Calculated properties

When BrClCs2 (space group P4/mmm, No. 123) is calculated with revPBE+D3, the computed E_gap is 4.69 eV.
We ran DFT (LDA) on NbVC (space group P3m1) and found that its mean atomic volume is 12.1 Å³/atom.
We ran DFT-PBEsol on a neutral Hf-on-Zr antisite in HfN2Zr (space group P4/mmm, No. 123) (32-site supercell) and found that its mean outward NN displacement Δr around the defect is -0.033 Å and its largest displacement of a host atom is 0.034 Å.
We ran PET-OMat-S+D3(BJ) (machine-learned potential) on PtSiZr (space group F-43m, No. 216) and found that its mean atomic volume is 18.6 Å³/atom. In the lab, PtSiZr (Pnma) shows a volume of 16.17 Å³/atom (295 K, diffraction).
When molybdenum tetraboride (space group Immm, No. 71) is calculated with PET-OMat-S (machine-learned potential), the bulk elastic modulus is 248 GPa.
When a neutral Se-on-S antisite in SSeW (space group P-3m1, No. 164) (24-site supercell) is calculated with PBE+D3(BJ), the mean outward NN displacement Δr around the defect is 0.026 Å and the largest displacement of a host atom is 0.027 Å.
We ran DFT-PBEsol on FeNiB2 (space group Amm2) and found that its mean atomic volume is 7.7 Å³/atom.
We ran DFT-PBEsol on MoNbSi6W (space group Fmm2, No. 42) and found that its formation energy from the elements is -0.54 eV/atom.
When a neutral missing Si atom (next to 2 Si, 3 Ti and 4 Zr) in Si2TiZr (space group P2_1/m, No. 11) (32-site supercell) is calculated with DFT (LDA), the near-Fermi-level density of states (DOS, window half-width ≈ 0.4 eV) is 0.508 states/eV per atom.
We ran DFT-PBE on a neutral missing O atom (site 1 of 4) in BST50 (space group Pm, No. 6) (relative to the pure elements, supercell of 30 atoms) (remark: doubtful: it includes the strain energy of another functional's geometry) and found that its formation energy is 5.23 eV.
When a neutral missing Si atom in Ge3N8Si2Zr (space group R-3m, No. 166) (28-site supercell) is calculated with DFT-PBE (remark: doubtful: the moment doesn't fit the electron count, so bands are partly filled on this k-mesh), the total magnetic moment per cell is 0.815 μ_B and the max. atomic spin moment m_s is 0.222 μ_B.
We ran DFT-PBEsol on a neutral As vacancy (next to 4 Ga) in Ga2AlAs2Sb (space group Imm2) (30-atom cell) and found that its computed widest band gap in the vicinity of the Fermi level is 0.218 eV and its computed E_gap (HOMO-LUMO) is 0.000 eV.
We ran r2SCANh on neutral Cu at an interstitial site in CsCl-type cesium iodide (32-site supercell) and found that its computed widest band gap in the vicinity of the Fermi level is 2.759 eV, its computed E_gap (HOMO-LUMO) is 1.150 eV, its total magnetic moment per cell is 1 μ_B and its max. atomic spin moment m_s is 0.233 μ_B. As measured, undoped CsI (Pm-3m) has a band gap of 6.1 eV (300 K, Tl-activated scintillator).
We ran DFT-r2SCAN on TaNb3N4 (space group P-6m2) and found that its near-Fermi-level density of states (DOS, window half-width ≈ 0.4 eV) is 0.087 states/eV per atom.
When a sheet of Ga4TeSe2S (space group P2/m) (1 layer) is calculated with PET-OMat-S+D3(BJ) (machine-learned potential), the formation energy from the elements is -0.45 eV/atom.
We ran HSE06@PBE on the (11-20) surface of Ga2CS (space group R3m) (5.3 Å film) and found that its computed E_gap is 1.27 eV.
When an isolated sheet of romarchite (tin monoxide) (2-layer-thick film) is calculated with PBEsol+D3(BJ), the VBM depth below vacuum is 4.58 eV. Experimentally, SnO (P4/nmm) has an ionisation energy of 4.65 eV (film, p-type, measured in air, photoelectron spectroscopy in air).
We ran rSCAN on GeSi11 (space group Pmm2, No. 25) and found that its computed widest band gap in the vicinity of the Fermi level is 0.738 eV and its computed E_gap (HOMO-LUMO) is 0.738 eV.
When the (11-20) surface of anti-CdCl2-type Cs2O (space group R-3m) (6.2 Å film) is calculated with optB88-vdW, the VBM depth below vacuum is 2.64 eV.
We ran DFT-PBE on a neutral missing In atom in 2H-copper indium oxide (space group P6_3/mmc, No. 194) (32-site supercell) and found that its mean outward NN displacement Δr around the defect is 0.207 Å and its largest displacement of a host atom is 0.272 Å.
We ran TPSS on Cl6CsRbSn (space group F-43m, No. 216) (remark: doubtful: it includes the strain energy of another functional's geometry) and found that its formation energy from the elements is -1.57 eV/atom.
When ScAlSb2 (space group R3m) is calculated with HSEsol, the computed widest band gap in the vicinity of the Fermi level is 1.530 eV and the computed E_gap (HOMO-LUMO) is 1.530 eV.
We ran DFT-PBEsol on a N substitutional on S (site 1 of 5) in Mg2S5Zn3 (space group Cm, No. 8) (substituted fraction x = 1/15) (remark: doubtful: the moment doesn't fit the electron count, so bands are partly filled on this k-mesh) and found that its total magnetic moment per cell is 0.597 μ_B and its max. atomic spin moment m_s is 0.133 μ_B.
We ran DFT-PBEsol on the (010) surface of alpha-Bi2Pd (space group C2/m) (8.5 Å film) and found that its surface energy per unit area is 0.77 J/m2.